First-principles data

PBEsol+DMFT predicts that CrWOs6 in P-3m1 has a highest long-lived on-site d-electron moment in the paramagnetic (PM) phase of 0.195 Bohr magnetons, a max. instantaneous d moment of 1.981 Bohr magnetons and a quasiparticle mass enhancement 1/Z of 1.050. r²SCAN gives Ag2 Ba1 S3 Se1 Sn1 in P1, No. 1 a ΔHf of -0.92 eV per atom. r²SCAN predicts that the Hg_{Cu} defect (site 1 of 2) in enargite-type Cu3PSe4 (16.7% Hg substitution) has a lattice parameter a of 8.097 Å, a b of 6.657 Å, a lattice constant c of 6.411 Å, an average nearest-neighbor distance at the 4-coordinate dopant site of 2.713 Å and a relative change in volume per atom of 5.881 %. HSE predicts that Ir substituting for Ti in tetragonal SrTiO3 in I4/mcm (1 in 8) has a substitution energy of 7.97 eV. HSE12s gives a (100)-oriented Mn2 O8 Sn3 surface in C2/m, No. 12 (10.0 Å thick film) a maximum local spin moment of 4.407 Bohr magnetons. PET-OMat-S (machine-learned potential) gives the Nb_{i}× defect in C4 Hf1 Nb5 in P-1, No. 2 (vs. pure elements, 30 atoms/cell) a ΔEf of 5.79 eV. r²SCAN predicts that the Sc_{Cu} defect in Al3 Cu2 in P-3m1, No. 164 (site fraction 1/18) has a substitution energy of 2.17 eV. rVV10 predicts that a (100)-oriented Ir2 Pu1 Si2 surface in P4/nmm, No. 129 (8.2 Å thick film) (remark: not the ground state) has an E_vac − EF of 4.44 eV. As measured, MgSiP2 (I-42d) has a band gap of 2.34 eV (chalcopyrite, UV-vis-NIR transmittance). HSE predicts that chalcopyrite MgSiP2 has a calculated widest band gap in the vicinity of the Fermi level of 2.016 eV and a calculated energy gap between occupied and unoccupied states of 2.016 eV. r²SCAN+D4 gives the O_{Se} defect (site 3 of 3) in wurtzite-stannite MgCu2SiSe4 (site fraction 1/16) (remark: doubtful: it includes the strain energy of another functional's geometry) a substitution energy of -1.95 eV. HSE12s gives Br1 Rh1 Te1 in P21/m, No. 11 a calculated minimum direct energy gap of 1.567 eV and a hole effective mass mh* harmonically averaged over directions of 0.736 mₑ. r²SCAN+SOC gives a (001)-oriented Pt4 Ta1 surface in I4/m, No. 87 (11.7 Å thick film) an E_vac − EF of 5.10 eV.